First-principles data

When ZrPd (Cmcm) is calculated with DFT-r2SCAN, the formation energy is -0.68 eV/atom. Experiment gives ZrPd (Cm) a formation enthalpy of -122.6 kJ/mol, or -0.6353 eV/atom (high-temperature mixing calorimetry at 1400 K).
When Mo4Al17 (C2/c) is calculated with DFT-r2SCAN, the formation energy is -0.28 eV/atom.
When Gd1 K1 Te3 Zn1 (Cmcm) is calculated with r²SCAN+rVV10, the formation energy is -1.26 eV/atom.
When Ba1 N3 Re1 (C2/c) is calculated with DFT-r2SCAN, the formation energy is -0.68 eV/atom.
When La2 Pd12 Si7 (P-3) is calculated with DFT-r2SCAN, the formation energy is -0.81 eV/atom.
When As1 Fe1 O4 (Pmn2_1) is calculated with r²SCAN+U, the formation energy is -1.49 eV/atom. In experiments on As1 Fe1 O4 (P21/c), the formation enthalpy is -899 kJ/mol (298.15 K, calorimetry).
We ran DFT-r2SCAN on Li4Ga (R-3m) and found that its formation energy is -0.19 eV/atom.
We ran r²SCAN+rVV10 on C10H10CdCl2N2S2 (C2/c) and found that its formation energy is -0.19 eV/atom.
When Ca1 Mn5 O24 Sr7 Ti3 (Cm) is calculated with r²SCAN+U, the formation energy is -2.87 eV/atom.
We ran DFT-r2SCAN on Ag1 Rh3 Sn4 Sr2 (P-4m2) and found that its formation energy is -0.57 eV/atom.
When Ba4AsSe3 (Pm-3m) is calculated with r²SCAN+rVV10, the formation energy is -2.02 eV/atom.
When C3 Sn2 Ti5 (R-3m) is calculated with DFT-r2SCAN, the formation energy is -0.85 eV/atom.
We ran r²SCAN+U on Co1 Ir1 O6 Sr2 (P-1) and found that its formation energy is -2.03 eV/atom.
We ran DFT-r2SCAN on SrPdPtP (Imm2) and found that its formation energy is -0.93 eV/atom.
We ran r²SCAN+U on B4 F3 Fe1 K1 O6 (P2_1/c) and found that its formation energy is -2.73 eV/atom.
We ran r²SCAN+rVV10 on Br6 Hg1 Nb1 (C2/m) and found that its formation energy is -0.82 eV/atom.